Simulation summary

LaPdGaZn (space group R3m, No. 160) was studied in r²SCAN, where its V/N equals 21 Å^3/atom.

MnFeAs4 (space group P2/m) was studied in GGA-PBEsol, where its V/N equals 15 Å^3/atom.

Within PET-OMat-S (machine-learned potential), MgAg$_2$Al$_2$ (space group C2/m, No. 12) (external pressure of 4.5 GPa) is found to have a V/N of 17 Å^3/atom.

Zr$_2$HgI$_2$Br$_2$ (space group C2/m, No. 12) was studied in GGA-PBEsol, where its V/N equals 31 Å^3/atom.

Measurements on unstrained SiC (P63mc) find a volume of 10.34 Å³/atom (diffraction). wurtzite SiC (-1.2% [1-100] uniaxial strain) was studied in DFT-LDA, where its V/N equals 10 Å^3/atom.

In experiments on VPt3 (I4/mmm), the volume is 14.58 Å³/atom (diffraction). D022 VPt$_3$ (space group I4/mmm, No. 139) was studied in HSEsol, where its V/N equals 14 Å^3/atom.

half-Heusler NaMgP (space group F-43m) was studied in r²SCAN, where its V/N equals 21 Å^3/atom.

Within DFT-LDA, PtAu (space group P4/nmm, No. 129) is found to have a V/N of 16 Å^3/atom.

Mg$_6$SeTe$_5$ (space group R3, No. 146) (biaxially strained by +1% in the (10-10) plane) was studied in r²SCAN, where its V/N equals 33 Å^3/atom.

Within HSE03, TiV$_2$C$_2$N (space group C2, No. 5) is found to have a V/N of 9 Å^3/atom.

When unstrained NbIr (P4/mmm) is measured, the volume is 15.66 Å³/atom (diffraction). Within HSE, NbIr (space group P4/mmm) (+0.8% biaxial strain in the (110) plane) is found to have a V/N of 16 Å^3/atom.

As measured, unstrained LaNbO4 (C2/c) has a volume of 13.95 Å³/atom (diffraction). LaNbO$_4$ (space group I4$_1$/a, No. 88) (+3% [001] uniaxial strain) was studied in r²SCAN+SOC, where its V/N equals 14 Å^3/atom.